AgAlO2 (Pna21): calculated and measured properties

Band gap: calculated: GW (G0W0@PBEsol) 2.12 eV; SCAN0 3.37 eV; HSE06@PBE 2.34 eV; DFT-HSE06 2.39 eV; optPBE-vdW 0.90 eV; mBJ 2.34 eV; DFT-r2SCAN 1.28 eV; HISS+SOC 3.20 eV; DFT (LDA) 0.75 eV; DFT-PBEsol 0.76 eV; DD-PBE0 2.89 eV; TM 0.80 eV; GLLB-SC 2.36 eV; DFT-PBE 0.81 eV | experiment: 2.95 eV (powder); 2.83 eV; 2.8 eV (powder)
Volume: calculated: SevenNet-l3i5+D3(BJ) (machine-learned potential) 12.84 Å³/atom; SevenNet-0 (machine-learned potential) 13.19 Å³/atom; PET-MAD-S 1.6+D3(BJ) (machine-learned potential) 12.64 Å³/atom; PET-OMat-S (machine-learned potential) 13.16 Å³/atom; DFT-PBE 13.17 Å³/atom; DFT-HSE06 12.84 Å³/atom; mBEEF 12.97 Å³/atom; DFT-PBEsol 12.56 Å³/atom; r²SCANh 12.67 Å³/atom; DFT-r2SCAN 12.73 Å³/atom; PET-OMAD-S+D3(BJ) (machine-learned potential) 12.26 Å³/atom; PBEsol+D3(BJ) 12.28 Å³/atom; WC 12.64 Å³/atom; DFT (LDA) 12.05 Å³/atom | experiment: 12.73 Å³/atom (diffraction)